ZnMnO3 (R3c) by r²SCAN -> formation enthalpy -1.81 eV atom⁻¹
Ba6Cr5SiO16 (No. 146) by r2SCAN+U -> formation enthalpy -2.81 eV atom⁻¹
Mn2TiSn (No. 225) by r2SCAN+rVV10 -> formation enthalpy -0.26 eV atom⁻¹
CsBiO2 (No. 14) by r²SCAN -> formation enthalpy -1.41 eV atom⁻¹
Cs4MoO5 (I-4) by r2SCAN+rVV10 -> formation enthalpy -1.95 eV atom⁻¹
hcp elemental cadmium (No. 194) by r²SCAN -> formation enthalpy 0.00 eV atom⁻¹ [expt.: Cd (α): formation enthalpy = -0.14 kcal/mol]
BaIrAsH (No. 129) by r²SCAN -> formation enthalpy -0.73 eV atom⁻¹
LiI (F-43m) by HSE -> formation enthalpy -1.32 eV atom⁻¹ [expt.: LiI (cubic, Fm-3m): formation enthalpy = -270.3 kJ/mol (298 K)]
CuCdBS3 (No. 9) by HSEsol -> formation enthalpy -0.53 eV atom⁻¹
Ni2FeGe (Fm-3m) by r²SCAN -> formation enthalpy -0.14 eV atom⁻¹ [expt.: Ni2FeGe (alloy, Pm-3m): formation enthalpy = -103.2 kJ/mol (high-temperature direct reaction calorimetry)]
Fr2SiS3 (No. 12) by r2SCANh -> formation enthalpy -1.31 eV atom⁻¹
Rb2Ti2O5 (rubidium dititanate) (No. 12) by GGA-PBE -> formation enthalpy -2.65 eV atom⁻¹
Na3SmBr6 (No. 148) by r2SCAN+rVV10 -> formation enthalpy -1.92 eV atom⁻¹
Ag2TeI4 (No. 136) by r²SCAN -> formation enthalpy -0.18 eV atom⁻¹
Fe4O5 (Cmcm) by r²SCAN -> formation enthalpy -1.50 eV atom⁻¹
CuB6S3 (R-3) by GGA-PBE -> formation enthalpy -0.01 eV atom⁻¹
GaS (R3m) by r²SCAN -> formation enthalpy -0.78 eV atom⁻¹ [expt.: GaS (P63/mmc): formation enthalpy = -210 kJ/mol (298 K)]
ZrCuSiAs-type LaZnAsO (P4/nmm) by r2SCAN+rVV10 -> formation enthalpy -2.11 eV atom⁻¹
Rb2GeBr6 (No. 225) by rev-vdW-DF2 -> formation enthalpy -1.12 eV atom⁻¹
Li2FeF6 (C2/m) by r2SCAN+U -> formation enthalpy -2.61 eV atom⁻¹
Cs2LiLuCl6 (Fm-3m) by r2SCAN0 -> formation enthalpy -2.48 eV atom⁻¹
AgPdF6 (P-1) by r²SCAN -> formation enthalpy -1.41 eV atom⁻¹
BaHgO2 (No. 194) by HSEsol -> formation enthalpy -1.65 eV atom⁻¹
NaLi2Si (No. 194) by r²SCAN -> formation enthalpy 0.01 eV atom⁻¹
LaBiO3 (Pnma) by r²SCAN -> formation enthalpy -2.41 eV atom⁻¹
NiBe8B (No. 160) by r²SCAN -> formation enthalpy -0.04 eV atom⁻¹
ordered SeI0.5BrCl0.5 (No. 146) by r2SCAN+D4 -> formation enthalpy -0.05 eV atom⁻¹
BaHfTe3 (No. 186) by HSEsol -> formation enthalpy -1.33 eV atom⁻¹
Ra2BaCl6 (No. 164) by r2SCAN+rVV10 -> formation enthalpy -2.97 eV atom⁻¹
Ta3N2 (No. 193) by r²SCAN -> formation enthalpy -0.88 eV atom⁻¹
orthorhombic stannous selenide (No. 62) by GGA-PBE -> formation enthalpy -0.44 eV atom⁻¹ [expt.: formation enthalpy = -0.466 eV/atom (298 K)]
MgPt(CN)2 (No. 166) by r²SCAN -> formation enthalpy -0.25 eV atom⁻¹